Simulation summary

Task: estimate the HSE result for a (001) film of TaSn (about 11 Å thick).
Answer: calculated band gap 0.0 eV

Q: What does HSE give for the ZnTiF6 (11-20) surface (#148) (13.3-Å-thick slab)?
A: The calculated band gap is 4.1 eV.

Task: estimate the HSEsol result for the Mg6InGa5 (010) surface (#12) (6.4-Å-thick slab).
Answer: calculated band gap 0.0 eV

Task: estimate the HSE result for Ti4MoWCr6 (I4/mmm).
Answer: calculated band gap 0.0 eV

Q: What does HSE give for the Ti4Nb4Rh (110) surface (#139) (13.6-Å-thick slab)?
A: The calculated band gap is 0.0 eV.

Q: What does optB86b-vdW give for the Nb3In (110) surface (#123) (9.6-Å-thick slab)?
A: The calculated band gap is 0.0 eV.
Measurements on bulk Nb3In (Pm-3n) find a band gap of 0 eV (a metal, no gap).

Task: estimate the HISS+SOC result for the Cs2ThI6 (10-10) surface (#164) (14.5-Å-thick slab).
Answer: calculated band gap 4.3 eV

Task: estimate the HSEsol result for MnCoAlB2 (#38).
Answer: calculated band gap 0.0 eV